| formula | space group | case | experimental value | method | remark | ΔE_f [eV/atom] |
|---|---|---|---|---|---|---|
| tetragonal silicon(IV) sulfide | I-42d | - | SiS2 (Ibam): formation enthalpy -250 kJ/mol (298 K, thermochemical tables) | PBEsol+D3 | - | -0.87 |
| CuH4GaO4 | P2/m | - | - | PBE+D3(BJ) | - | -0.97 |
| GaVO4 | I-4m2 | - | - | DFT-PBE | - | -2.00 |
| Mg3Zn5O8 | Pm | Pm order with 42% unlike pairs | - | RPBE | doubtful: it includes the strain energy of another functional's geometry | -1.69 |